Compound	Symmetry	System	Theory	Remark	Result	observed
wurtzite GaAs	P6_3mc, No. 186	(10-10) plane strained biaxially by +2%	DFT (PBE)	without LO-TO splitting	highest-frequency Γ mode without LO–TO splitting 251 cm⁻¹	GaAs (P63mc): highest zone-centre phonon 267 cm⁻¹ (nanostructure, Raman scattering at room temperature)
TiTaNb5N7	I4mm, No. 107	at p = 2 GPa	DFT (PBE)	-	a-axis lattice constant 3.085 Å; unit-cell edge length c 31.09 Å; D_calc 8.879 g/cc; mean nearest-neighbour distance 2.163 Å; shortest Ti–X distance (X in the first shell) 2.061 Å; distance from titanium to the furthest atom in its first coordination sphere 2.182 Å	-
LiCrO2	C2/m, No. 12	-	RPBE	-	calculated band gap Eg 1.74 eV	-
BiScSe2Te	R3m, No. 160	-	PBE+D3(BJ)	without LO-TO splitting	highest-frequency Γ mode without LO–TO splitting 247 cm⁻¹	-
ordered In1.5Ga0.5O3	R3, No. 146	[0001], [11-20] shear strain component = +1.12%	PBE0@PBE	-	calculated lowest direct band-gap energy E_dir 3.401 eV	-
ZnFeCo4S8	F-43m, No. 216	-	PET-OMat-S (machine-learned potential)	without LO-TO splitting	highest-frequency Γ mode without LO–TO splitting 391 cm⁻¹	-
Na4AgF3Br2	Immm	-2% uniaxial strain along [010]	DFT (PBEsol)	-	distance from bromine to the furthest atom in its first coordination sphere 3.054 Å; ⟨ε⊥⟩ 0.421 %	-
BeCdNCl	P3m1, No. 156	at p = 20 GPa	HSE06@PBE	-	calculated lowest direct band-gap energy E_dir 1.683 eV	-
Pt2NCl	P4_2, No. 77	(001) plane strained biaxially by +0.5%	PET-OMat-S (machine-learned potential)	-	total energy per atom referenced to zero strain 0.402 meV per atom; average in-plane stress (tensile positive) 0.588 GPa	-
In4Te2SeS	P3m1, No. 156	-	PBE+D3(BJ)	-	compression modulus 27 GPa	-
TiNbSi2	Pmm2, No. 25	-	DFT (PBE)	-	volume 15.4 Å³ per atom	-
CdI2-type FeBr2	P-3m1	-	DFT (PBE)	-	density of states N(E) averaged over approximately EF ± 0.2 eV 0.878 states/eV per atom; avg. Fermi velocity vF 1.380 10⁵ m/s; spin polarisation in the vicinity of the Fermi level -100 %; maximum atom-resolved spin moment 3.489 μ_B	ordered moment 4.2 μB (for Fe, 4.2 K)
NaCl-type AgCl	-	-	PBEsol+D3	-	effective mass of electrons 0.25 m₀	electron mass 0.43 m_e (polaron)
Al3V3N8	P-6, No. 174	+1.6% axial strain along [1-100] at fixed cross-section	DFT (PBEsol)	-	total energy per atom referenced to zero strain 2.090 meV per atom; applied uniaxial stress (σ > 0 for tension) 3.560 GPa	-
GeBi3SbTe7	P3m1, No. 156	(0001) plane strained biaxially by +2.4%	DFT-LDA	doubtful: the gap is so narrow that the bands may be inverted	harmonic mean of the directional hole effective masses 0.096 m₀	-
ordered Ga0.5Al0.5Bi	P-4m2, No. 115	uniaxial strain ∥ [001]: -1%	DFT-LDA	-	total energy per atom referenced to zero strain 0.409 meV per atom; applied uniaxial stress (σ > 0 for tension) -0.442 GPa	-
Pt2Cu3Al3	P-6m2, No. 187	-	DFT (PBE)	-	volume 15.2 Å³ per atom	-
8H-SiC	-	(10-10) plane strained biaxially by -1.5%	DFT (PBEsol)	doubtful	total energy per atom referenced to zero strain 8.224 meV per atom	-
CoSi2	Cmce, No. 64	-	DFT (PBE)	-	density of states N(E) averaged over approximately EF ± 0.4 eV 0.310 states/eV per atom	-
Ca2Cr2O5	Pbam	-2% biaxial strain in the (001) plane	PET-OMat-S (machine-learned potential)	not the ground state	total energy per atom referenced to zero strain 5.294 meV per atom; average in-plane stress (tensile positive) -3.647 GPa	-
HfSi6C7	R3m, No. 160	-	hybrid DFT (HSE06)	-	calculated band gap Eg 1.67 eV	-
Li4MoCrO8	Amm2, No. 38	uniaxial strain ∥ [010]: -1.6%	DFT (PBEsol)	-	a-axis lattice constant 6.297 Å; b 5.713 Å; unit-cell edge length c 8.602 Å; D_calc 3.259 g/cc; mean nearest-neighbour distance 1.784 Å; shortest O–X distance (X in the first shell) 1.642 Å	-
ordered Cd0.6Hg0.4Se	I-4m2, No. 119	(110) plane strained biaxially by -2.4%	PET-OMat-S (machine-learned potential)	-	total energy per atom referenced to zero strain 4.636 meV per atom; average in-plane stress (tensile positive) -1.025 GPa	-
Sn3Si2GeO12	P2, No. 3	at p = 5 GPa	DFT (PBE)	-	distance from germanium to the furthest atom in its first coordination sphere 1.780 Å; relative volume variation -12.12 %	-